Calculated properties

1. NaCl-type sodium bromide: PBE0 computed minimum direct band gap 6.04 eV; vs lab value: optical gap = 6.7 eV (lowest absorption peak)
2. TlAsSe2 (P21/c), on the r2SCAN+rVV10 structure: LC-ωPBE computed minimum direct band gap 5.52 eV
3. tetragonal TlInSe2 (I4/mcm), on the r2SCAN+rVV10 structure: G0W0 from HSE06 computed minimum direct band gap 1.64 eV; vs lab value: smallest direct gap = 1.36 eV (TlSe type, single crystal, forbidden direct transition, extrapolated to zero pressure, optical absorption)
4. SrSeO4 (P21/c): revTPSS computed minimum direct band gap 3.98 eV
5. EuLiPSe4 (Ama2): rVV10 computed minimum direct band gap 0.09 eV; vs lab value: optical gap = 2.0 eV (at an unstated temperature)
6. cadmium telluromolybdate (CdMoTeO6) (P-42_1m), on the r2SCAN+rVV10 structure: CAM-B3LYP computed minimum direct band gap 7.41 eV; vs lab value: band gap = 3.59 eV (tetragonal)
7. double perovskite Cs2NaFeCl6 (Fm-3m): optB86b-vdW computed minimum direct band gap 0.77 eV; vs lab value: band gap = 2.07 eV
8. B1 sodium iodide: revPBE+D3 computed minimum direct band gap 4.03 eV; vs lab value: band gap = 5.9 eV (rock salt, mostly low-temperature values)
9. beta-lithium gallate: B3LYP computed minimum direct band gap 5.32 eV; vs lab value: optical gap = 5.6 eV (at an unstated temperature, on a sample made by ion exchange)
10. PbCsI2Br (Pnma), on the r2SCAN+rVV10 structure: G0W0 from r2SCAN, plus r2SCAN's shift by spin-orbit coupling computed minimum direct band gap 2.16 eV
11. lead hafnate (PbHfO3) (Pbam): r2SCANh computed minimum direct band gap 3.91 eV; vs lab value: band gap = 3.4 eV (perovskite, optical measurement)
12. KSi2P3 (C2/c): optB86b-vdW computed minimum direct band gap 1.11 eV
13. chalcopyrite lithium gallium telluride (I-42d), on the r2SCAN+rVV10 structure: PBE0 computed minimum direct band gap 3.27 eV; vs lab value: band gap = 2.31 eV (chalcopyrite)
14. Cs2W3O12Te (P6_3): HSE06 hybrid DFT computed minimum direct band gap 4.14 eV
15. Be3Al2Si6O18 beryl: r2SCAN meta-GGA computed minimum direct band gap 6.22 eV; vs lab value: band gap = 8.9 eV (single crystal, 300 K, estimate from VUV reflection and luminescence excitation spectra)
16. Sr2CdGe2OS6 (P-421m): vdW-DF-cx computed minimum direct band gap 2.42 eV; vs lab value: band gap = 3.62 eV (tetragonal)
17. VAlTe2O8 (P2_1/c): PBE0 computed minimum direct band gap 5.06 eV; vs lab value: band gap = 2.9 eV (UV-vis diffuse reflectance)
18. cubic CsPbCl3 (Pm-3m), on the r2SCAN+rVV10 structure: CAM-B3LYP computed minimum direct band gap 5.18 eV
19. Hg6Cs2S7 (P4_2nm): PBE+D3 computed minimum direct band gap 0.69 eV; vs lab value: band gap = 1.63 eV (single crystal, direct, undoped)
20. Fe3Al2Si3O12 (Ia-3d): B3LYP computed minimum direct band gap 3.74 eV
21. silver iodide (AgI) (F-43m): r2SCAN+rVV10, corrected for spin-orbit coupling computed minimum direct band gap 1.53 eV; vs lab value: band gap = 2.8 eV (zincblende)
22. scheelite-type barium tungstate (I4_1/a): B3LYP computed minimum direct band gap 6.65 eV
23. TaTl3S4 (I-43m), on the r2SCAN+rVV10 structure: B3LYP computed minimum direct band gap 3.72 eV; vs lab value: band gap = 2.7 eV (optical absorption edge)
24. Ag2CrO4 (Pnma): HSE06 hybrid DFT computed minimum direct band gap 2.97 eV